How well do first-principles methods describe IrMn (P4/mmm)?

### Lattice constant c
| source | value | notes |
|---|---|---|
| DFT (PBEsol) | 3.576 Å | calculated |
| DFT (LDA) | 3.584 Å | calculated |
| expt. | 3.643 Å | diffraction |

### Volume
| source | value | notes |
|---|---|---|
| BEEF-vdW | 13.45 Å³/atom | calculated |
| DFT (LDA) | 12.24 Å³/atom | calculated |
| DFT (PBEsol) | 12.67 Å³/atom | calculated |
| SevenNet-l3i5 (machine-learned potential) | 12.98 Å³/atom | calculated |
| rVV10 | 13.44 Å³/atom | calculated |
| rMS-RPBEl | 13.07 Å³/atom | calculated |
| hybrid DFT (HSE06) | 14.47 Å³/atom | calculated |
| MACE-MPA-0 (machine-learned potential) | 13.65 Å³/atom | calculated |
| DFT (r2SCAN) | 13.68 Å³/atom | calculated |
| SCAN | 12.91 Å³/atom | calculated |
| PET-OMat-S (machine-learned potential) | 13.3 Å³/atom | calculated |
| expt. | 13.53 Å³/atom | diffraction |

### Lattice constant a
| source | value | notes |
|---|---|---|
| DFT (PBEsol) | 2.66 Å | calculated |
| DFT (LDA) | 2.596 Å | calculated |
| expt. | 2.726 Å | diffraction |